DFT results

When HfNbN2 (space group Imma, #74) (at 2.5 GPa) is calculated with PET-OMat-S (machine-learned potential), the average volume per atom is 11 Å³/atom.
We ran DFT-PBE on BaCaNb2O6 (space group P4mm, #99) and found that its N(E) within ~0.2 eV of EF is 0.257 states/eV per atom.
We ran r2SCAN+D3(BJ) on NbWS4 (space group Cm, #8) (+2% biaxial strain in the (100) plane) and found that its average volume per atom is 19 Å³/atom.
We ran PBE+D3(BJ) on InAlSe3 (space group Cm, #8) (remark: doubtful) and found that its reciprocal of the direction-averaged inverse hole effective mass is 0.573 m_e.
In the lab, GaN (P63mc) shows a highest zone-centre phonon of 692 cm⁻¹ (300 K, inelastic x-ray scattering). We ran DFT-PBEsol on alpha-GaN (remark: without LO-TO splitting) and found that its highest Γ-point phonon frequency is 679 cm^-1.
When Si0.5Ge0.5 (alloy, amorphous) is measured, the optical gap is 1.43 eV (film, hydrogenated a-Si,Ge:H, about 50 at.% Ge, magnetron sputtered, Tauc plot). We ran HSEsol on SiGe (space group P-6m2) (+0.8% uniaxial strain along [11-20]) and found that its calculated VBM–CBM gap is 0.6 eV.
We ran MACE-MPA-0 (machine-learned potential) on ZrTi3O8 (space group P2, #3) (+1.6% uniaxial strain along [001], other dimensions held) and found that its strain energy is 2.771 meV atom⁻¹ and its uniaxial stress (+ tensile, − compressive) is 4.934 GPa.
We ran DFT (LDA) on PbSiC2 (space group R3m) and found that its elastic stiffness coefficient c33 is 345.3 GPa and its elastic stiffness coefficient c44 is 82.75 GPa.